We ran revPBE+D3 on hexagonal Na3Bi (P6_3/mmc) and found that its computed band gap is 0.00 eV. Experiment gives Na3Bi (bilayer (two triple layers), (001) oriented, P63/mmc) a band gap of 0.41 eV (few layers, film, 2 layers, 5 K, scanning tunnelling spectroscopy).
We ran r2SCAN meta-GGA on Ir4Pd3Au3 (Pmmm) (1 + 1 superlattice) and found that its computed band gap is 0.00 eV.